DFT results

## LaPd2Zn [R-3m]
r²SCAN results
volume: 20.5 Å^3/atom

## potassium yttrium polyphosphate (KYP4O12) [C2/c, #15]
r²SCAN results
volume: 13.0 Å^3/atom
expt.: volume 12.97 Å³/atom (293 K, diffraction)

## intermetallic LaIn2Al [P4/mmm, #123]
r²SCAN results
volume: 25.4 Å^3/atom

## Ba2GaBi4 [I4/mmm]
r2SCAN+rVV10 results
volume: 35.4 Å^3/atom

## ordered CuI0.5Br0.5 [I-42d, #122]
r2SCAN+rVV10 results
volume: 24.4 Å^3/atom

## rubidium silver magnesium chloride Rb3Ag3MgCl8 [R-3m, #166]
r2SCAN+rVV10 results
volume: 27.5 Å^3/atom

## CsTl2IF2 [P2_1/m, #11]
r2SCAN+rVV10 results
volume: 30.2 Å^3/atom

## La8PtZn2 [C2/m]
r²SCAN results
volume: 30.8 Å^3/atom

## LiCm5S8 [I-4, #82]
r²SCAN results
volume: 21.6 Å^3/atom

## mercury cadmium rhenium oxide HgCdRe2O8 [C2/m, #12]
r2SCAN+rVV10 results
volume: 18.2 Å^3/atom

## TaGeSi [P3_212, #153]
r²SCAN results
volume: 15.2 Å^3/atom

## intermetallic Ta3Mo5 [Immm, #71]
r²SCAN results
volume: 16.4 Å^3/atom

## intermetallic RuRhGaSn [F-43m, #216]
r²SCAN results
volume: 15.1 Å^3/atom

## lanthanum tin fluoride LaSnF5 [C2/c, #15]
r²SCAN results
volume: 21.3 Å^3/atom

## Na2NiH6 [Fm-3m]
r²SCAN results
volume: 9.7 Å^3/atom

## ordered Sc3In1.5Ga0.5 [P2_1/m, #11]
r²SCAN results
volume: 22.1 Å^3/atom

## cesium lithium neptunium oxide Cs4LiNp3O12 [I4/mmm, #139]
r2SCAN+U results
volume: 17.1 Å^3/atom

## PbZn2Br6 [C2/c]
r2SCAN+rVV10 results
volume: 31.2 Å^3/atom

## Mg3Zn2Ga2 [Immm]
r²SCAN results
volume: 18.0 Å^3/atom

## gadolinium titanium germanide Gd2Ti3Ge4 [Pnma, #62]
r²SCAN results
volume: 19.1 Å^3/atom

## strontium manganese neptunium sulfide Sr2MnNpS6 [P2_1/c, #14]
r²SCAN results
volume: 23.3 Å^3/atom

## La4SbP2Se [P2/m]
r2SCAN+rVV10 results
volume: 29.5 Å^3/atom

## SrAg(CO3)2 [C2/c]
r²SCAN results
volume: 13.6 Å^3/atom

## C2H12Br4HgN2O [P2_1/m, #11]
r2SCAN+rVV10 results
volume: 12.8 Å^3/atom
expt.: volume 13.15 Å³/atom (100 K, diffraction)

## MgZn6Ga8 [R-3]
r²SCAN results
volume: 18.0 Å^3/atom

## intermetallic Y3Ir3Al [Cmcm, #63]
r²SCAN results
volume: 20.6 Å^3/atom

## barium calcium silver arsenide BaCaAg2As2 [P-3m1, #164]
r2SCAN+rVV10 results
volume: 24.4 Å^3/atom

## K2VS2F [P-3m1]
r²SCAN results
volume: 20.1 Å^3/atom

## palladium gold telluride Pd4AuTe [Cmmm, #65]
r²SCAN results
volume: 16.6 Å^3/atom

## calcium ruthenium tin boride CaRu2Sn2B [P4/mmm, #123]
r²SCAN results
volume: 18.4 Å^3/atom

## Fr2NbSCl5 [I4mm]
r2SCAN+rVV10 results
volume: 31.0 Å^3/atom

## intermetallic ScMg5In2 [Amm2, #38]
r²SCAN results
volume: 22.1 Å^3/atom